SnGe5SSe5 (space group Pm), Te substituting for Se (site 5 of 5), 1 in 10 by mBEEF (remark: doubtful: it includes the strain energy of another functional's geometry) -> substitution energy 0.22 eV
Pd3Al (space group I4/mcm) by DFT-PBEsol -> lowest optical phonon at the zone centre (negative if imaginary) 70.01 cm⁻¹
Sr2Pd4Zn5 (space group Fmmm) by r²SCAN+rVV10 -> density of states within about 0.4 eV of the Fermi level 0.338 states/eV per atom
C6 Co1 Cs2 Li1 N6 (space group #225), neutral nitrogen vacancy, vs. pure elements, 32 atoms/cell by DFT (LDA) (remark: doubtful: it includes the strain energy of another functional's geometry) -> formation energy 5.30 eV
C3 Hf1 Ti5 (space group #12) by DFT-r2SCAN -> lattice constant a 9.700 Å, lattice constant b 7.076 Å, lattice constant c 7.971 Å
Mn1 Rb2 Se2 (space group #72) by DFT-r2SCAN (remark: not the ground state) -> largest spin moment on one atom 4.442 μB
As1 Ba2 Ge1 Pd6 (space group #166) by DFT-PBEsol -> lowest optical phonon at the zone centre (negative if imaginary) 42.67 cm⁻¹
C1 Si7 Sn8 (space group #1), substitutional bismuth impurity at the silicon site (site 7 of 7), 1 of 14 replaced by DFT-r2SCAN -> lattice constant a 4.201 Å, lattice constant b 9.374 Å, lattice constant c 11.09 Å, mean distance from the doped site to its 4 nearest neighbours 2.848 Å, change in volume per atom 2.481 %
Ge4 Sc1 Ti1 (space group #38), (010)-oriented surface, 9.3 Å thick film by DFT-PBEsol -> work function 4.28 eV
Mn2Cr3FeO8 (space group R-3m), neutral O vacancy (next to 3 Cr and 1 Mn), 28-atom cell by TASK -> net spin moment of the cell 8 μB, largest spin moment on one atom 4.580 μB
C2N2H5Cl (space group #36), freestanding sheet, 2L by HSE06+D3 -> calculated band gap 5.71 eV
rock salt scandium monosulphide, substitutional gadolinium impurity at the scandium site, 1 of 16 replaced by TM -> density of states within about 0.4 eV of the Fermi level 0.529 states/eV per atom, spin polarisation near the Fermi level -3.99 %, net spin moment of the cell 6.61 μB, largest spin moment on one atom 6.695 μB
Cu2 Mn1 S4 Si1 (space group #121), (100)-oriented surface, 5.3 Å thick film by DFT-HSE06 -> calculated band gap 2.86 eV
Ir1 Sn2 (space group #225), substitutional manganese impurity at the tin site, 1 of 16 replaced by DFT-r2SCAN -> lattice constant a 6.342 Å, mean distance from the doped site to its 4 nearest neighbours 2.751 Å, change in volume per atom -0.903 %
Au1 Pt2 Zn3 (space group #123), (110)-oriented surface, 8.0 Å thick film by DFT-PBEsol -> surface energy 1.60 J/m²
Au6 Ba2 Ge3 (space group #157), neutral germanium antisite on the gold site (4-fold site), vs. pure elements, 33 atoms/cell by DFT-HSE06 (remark: doubtful: it includes the strain energy of another functional's geometry) -> formation energy -0.01 eV
Ba1 Cs1 H6 Ir1 (space group #216), (110)-oriented surface, 11.7 Å thick film by rSCAN -> ionization energy 4.23 eV
Au4Ag (space group C2/m), Cd substituting for Au, 1 in 24 by DFT-HSE06 (remark: doubtful: it includes the strain energy of another functional's geometry) -> substitution energy -0.51 eV
La1 P1 S1 Y1 (space group #160), (11-20)-oriented surface, 6.1 Å thick film by HSEsol+SOC -> work function 2.96 eV
Fe1 Mn2 Sn1 (space group #216), (110)-oriented surface, 8.4 Å thick film by HISS -> calculated band gap 0.00 eV
Sc3NiAl5 (space group P-62m), (10-10) surface, 5.8 Å film by SevenNet-l3i5 (machine-learned potential) -> surface energy 1.30 J/m²
thallium monochloride (space group #225), (110)-oriented surface, 11.2 Å thick film by sX-LDA -> electron affinity 3.33 eV
Be6 Ni1 Zn1 (space group #166), (11-20)-oriented surface, 9.2 Å thick film by DFT-r2SCAN -> surface energy 1.78 J/m²
Au1 In2 Sb1 Sn2 (space group #166), (11-20)-oriented surface, 5.4 Å thick film by HSEsol -> calculated band gap 0.00 eV
As1 Sc4 Te3 (space group #139), (100)-oriented surface, 8.5 Å thick film by r²SCAN+SOC (remark: doubtful: it includes the strain energy of another functional's geometry) -> surface energy 0.43 J/m²
Co1 Cr1 Mn2 (space group #123), (110)-oriented surface, 6.0 Å thick film by PBEsol+DMFT -> largest lasting moment of a d shell in the paramagnet 3.107 μB, largest instantaneous moment of a d shell 3.391 μB
Ti2TaSn (space group P42/mmc), neutral Ta vacancy, 32-atom cell by DFT-r2SCAN -> mean outward shift of the defect site's first shell of neighbours 0.010 Å, largest shift of a host atom 0.103 Å
Pt3 Zn2 (space group #123), (110)-oriented surface, 4.0 Å thick film by DFT (LDA) -> calculated band gap 0.00 eV
At2 Cl2 Cs2 Sn1 (space group #139) by DFT-PBEsol -> bulk modulus 15 GPa
Ga1 Pd1 Y2 (space group #225), (110)-oriented surface, 7.4 Å thick film by DFT-PBEsol -> work function 3.60 eV
Ag3 Au5 Li3 (space group #8) by PET-OMAD-S (machine-learned potential) -> transverse speed of sound in a polycrystal 1.657 km/s, elastic Debye temperature 220.3 K
epsilon-InSe (space group P-6m2), sheet, 1 layer by r²SCAN+D3(BJ) -> calculated band gap 2.03 eV; vs lab value: InSe (P-6m2): optical gap 1.9 eV (film, 2 layers, 300 K, photoluminescence)